Simulation summary

According to DFT-r2SCAN, trigonal Al1 Pb6 Sn1 Zr10 [P-31m] has an average volume per atom of 23 Å³/atom.
According to DFT-PBEsol, rhombohedral Al2 O6 Sr1 Zr1 [R32] has an average volume per atom of 10 Å³/atom.
At the SevenNet-l3i5 (machine-learned potential) level, tetragonal ordered Hf0.5Zr0.5SiO4 [I-4m2] ((001)-plane biaxial strain: +3%) shows an average volume per atom of 12 Å³/atom.
At the DFT-PBE level, ScGaO3 [R32] shows an average volume per atom of 11 Å³/atom.
At the DFT-PBEsol level, CrNbS2O10 [P4] (+2% uniaxial strain along [100]) shows an average volume per atom of 12 Å³/atom.
At the PBE+D3(BJ) level, NaPF4 [Cmcm] shows an average volume per atom of 15 Å³/atom.
At the rSCAN level, tetragonal In3 P2 Sb1 [I-4m2] shows an average volume per atom of 29 Å³/atom.
According to DFT-PBEsol, La2ScAlO6 [P4/mmm] has an average volume per atom of 12 Å³/atom.
At the optB88-vdW level, cubic Se2 Ti1 [Pa-3] (at p = 2 GPa) shows an average volume per atom of 21 Å³/atom. In the lab, Se2 Ti1 (P-3m1) at ambient pressure shows a volume of 21.60 Å³/atom (diffraction).
At the DFT-PBE level, monoclinic Hf1 Mo2 N6 W3 [C2/m] shows an average volume per atom of 10 Å³/atom.
According to DFT-r2SCAN, KCdI3 [Pm-3m] (at 8 GPa) has an average volume per atom of 34 Å³/atom.
According to PBE+D3(BJ), MgZn3Te4 [Amm2] (+0.75% biaxial strain in the (001) plane) has an average volume per atom of 30 Å³/atom.
According to rVV10, cubic Al1 Ca1 Hf1 O6 Sr1 [F-43m] ((001)-plane biaxial strain: -4.5%) has an average volume per atom of 12 Å³/atom.
At the WC level, InAlN2 [P3m1] shows an average volume per atom of 13 Å³/atom.
According to DFT-PBE, orthorhombic ordered Hf0.25Zr0.75O2 [Pmm2] ((010)-plane biaxial strain: +1%) has an average volume per atom of 12 Å³/atom.
According to DFT-PBEsol, Cd3Zn5 [Pmm2] (at 9 GPa) has an average volume per atom of 15 Å³/atom.